DFT results

compound; symmetry; case; functional; calculated E_gap [eV]; measured
TaRuCoGa; F-43m; +2% biaxial strain in the (111) plane, other dimensions held; HSE06; 0.00; -
C14H18Br2At2N2; P-1; -; r2SCAN0; 4.27; -
Cs2InBiBr6; Fm-3m; -1% biaxial strain in the (001) plane; PBEsol; 0.15; -
CSe2; P42/mnm; -; HSE12s; 2.98; -
alpha-zinc phosphide; P4_2/nmc; +2.4% uniaxial strain along [001], other dimensions held; PBE0@PBE; 1.82; unstrained Zn3P2 (P42/nmc): band gap = 1.5 eV (300 K, direct)
cesium tribromide; R-3m; -; HLE17; 2.49; -
Ti5NbNi6; Immm; -; BEEF-vdW; 0.00; -
ilmenite-type zinc metastannate; -; at 10 GPa; QSGW; 4.91; ZnSnO3 (R-3) at ambient pressure: band gap = 3.7 eV (powder, optical absorption)